Calculated properties

| formula | symmetry | case | functional | remark | result | experiment |
|---|---|---|---|---|---|---|
| GeSi5N8 | Pm | +3% biaxial strain in the (010) plane, other dimensions held | GGA-PBEsol | - | calculated lowest direct bandgap 3.421 eV | - |
| face-centered cubic palladium | - | - | GFN1-xTB (tight binding) | - | Hill shear modulus 8.19 GPa; E_VRH 24.13 GPa; C11 151.1 GPa; C12 148.8 GPa; C44 21.99 GPa; isotropic Poisson ratio (VRH) 0.473 | shear modulus 43.44 GPa (fcc (A1)), Young's modulus 121 GPa (isotropic mean value), C11 227.1 GPa (fcc, 298 K), C12 176 GPa (single crystal, 300 K), C44 71.37 GPa (single crystal, 293 K, ultrasonic), Poisson's ratio 0.39 (fcc) |
| SrPd2As2 | #129 | in the SrAu2As2 lattice | GGA-PBEsol | - | N(E) within ~0.2 eV of EF 0.557 states/eV per atom | - |
| Sr2BiAsO6 | #87 | biaxially strained by -3% in the (001) plane | GGA-PBE | - | volume 14 A^3/atom | - |
| ThPdSn | #216 | - | AM05 | doubtful | directional harmonic mean hole mass ⟨1/mh*⟩⁻¹ 0.290 m_0 | - |
| ZrTaCSi | #160 | at a pressure of 3 GPa | GGA-PBE | - | lattice parameter a 3.207 angstrom; length of lattice vector c 20.03 angstrom; crystallographic density Dx 8.720 g/cm^3; mean nearest-neighbor separation 2.346 angstrom; shortest C–neighbor distance in the first coordination shell 2.188 angstrom; distance from carbon to the furthest atom in its first coordination sphere 2.283 angstrom | - |
| Mg3Al2S6 | #146 | - | SevenNet-l3i5 (machine-learned potential) | - | C44 17.15 GPa; isotropic Poisson ratio (VRH) 0.290; longitudinal wave velocity of the polycrystalline aggregate 5.545 km/s; transverse elastic wave velocity in the polycrystal 3.015 km/s; Debye characteristic temperature from elastic data 349.0 K | - |
| Cu2CdSnO4 | P-3m1 | +3.6% biaxial strain in the (0001) plane, other dimensions held | PET-OMat-S (machine-learned potential) | - | energy difference ΔE with respect to the unstrained lattice 19.15 meV/atom; direction-averaged in-plane stress σip (positive for tension) 5.138 GPa | - |
| Ba2InTaO6 | P4/mmm | -1% biaxial strain in the (110) plane | PET-OMat-S (machine-learned potential) | - | energy difference ΔE with respect to the unstrained lattice 2.400 meV/atom; direction-averaged in-plane stress σip (positive for tension) -2.622 GPa | - |
| CuAsBr4 | #12 | - | PBE+D3(BJ) | without LO-TO splitting | highest-frequency Γ mode without LO–TO splitting 222 cm^-1 | - |
| Mg2TiB6 | #12 | in the Mg2MnB6 lattice | GGA-PBE | - | mean nearest-neighbor separation 1.962 angstrom; average Ti-site bond length (12 nearest neighbors) 2.405 angstrom | - |
| Sn2S3Se | #156 | biaxially strained by -1% in the (0001) plane | SevenNet-0+D3(BJ) (machine-learned potential) | - | volume 23 A^3/atom | - |
| Mg5HgO6 | #10 | - | MACE-MPA-0 (machine-learned potential) | - | heat of formation -2.3 eV atom⁻¹ | - |
| RuFeO3 | #160 | - | GGA-PBE | - | crystallographic density Dx 5.298 g/cm^3; mean nearest-neighbor separation 1.902 angstrom; lattice parameter a 5.467 angstrom; length of lattice vector c 7.445 angstrom; average Ru-site bond length (3 nearest neighbors) 1.901 angstrom | - |
| Cd5HgS3Te3 | #156 | - | Stillinger-Weber (force field) | - | volume 29 A^3/atom | - |
| InGaN2 | #156 | biaxially strained by +2% in the (10-10) plane | PET-OMat-S (machine-learned potential) | without LO-TO splitting | highest-frequency Γ mode without LO–TO splitting 593 cm^-1 | - |